DFT results

Calculations on a (001)-oriented Zn2MgO3 surface (space group Immm) (13.5 Å thick) with MACE-MPA-0 (machine-learned potential) yield a surface energy of 1.40 J m-2.

Calculations on zinc on the gallium site (6-fold site) in ordered In0.5Ga0.5Sb (space group Cm) (1/8 substitution) with GGA-PBEsol yield a ΔE_sub of 0.17 eV.

Calculations on β-HgS with PET-MAD-S 1.6 (machine-learned potential) yield a V/N of 26.2 Å³/atom. As measured, HgS (F-43m) has a volume of 25.05 Å³/atom (diffraction).

Calculations on a (010)-oriented M'-type TaYO4 surface (5.4 Å thick) with GGA-PBEsol yield a valence band maximum below the vacuum level of 7.69 eV.

Calculations on a (010)-oriented ordered ZnS0.25Se0.25Te0.5 surface (space group Cm) (10.4 Å thick) with GGA-PBE yield an electron affinity χ of 3.72 eV.

Calculations on a (110)-oriented zinc blende BP surface (9.6 Å thick) with HSE06@PBE yield a computed energy gap of 1.32 eV. Experiment gives bulk BP (F-43m) a band gap of 2.1 eV.

With PBEsol0, we obtain for ordered InAl2.5Ga0.5NAs3 (space group Cm) (remark: doubtful: it includes the strain energy of another functional's geometry) a ΔE_mix vs. Pmm2 InGa3NAs3 and Pmm2 InAl3NAs3 of 9.655 meV atom⁻¹.

With GGA-PBEsol, we obtain for magnesium on the gallium site (next to 4 Sb) in Ga4In2P3Sb3 (space group Pmm2) (1/8 substitution) a DOS within ~0.4 eV of EF of 0.118 states/eV per atom.

With optB88-vdW, we obtain for a (11-20)-oriented WC-type MoP surface (4.9 Å thick) a work function of 4.98 eV.

Calculations on TaAg3Se4 (space group P-43m) with PET-OMat-S (machine-learned potential) yield a GH of 12.31 GPa, a modulus of elasticity (Hill average) of 30.51 GPa, an elastic modulus C11 of 41.54 GPa, an elastic modulus C12 of 8.56 GPa, an elastic modulus C44 of 10.10 GPa and a highest Γ-point phonon frequency of the simulation cell of 242.3 cm-1.

With PET-OMat-S (machine-learned potential), we obtain for Zr2HfN3 (space group P-3m1) a K0 of 240 GPa.

Calculations on a neutral hydrogen interstitial in CuRb3O2 (space group P21/c) (24-atom supercell) with PBE+D3(BJ) (remark: doubtful: the run may have ended in a false, metastable or unconverged electronic or spin state) yield a total spin moment ms of the cell of 0.000 μB and a largest local spin magnetic moment μ_spin of 0.000 μB.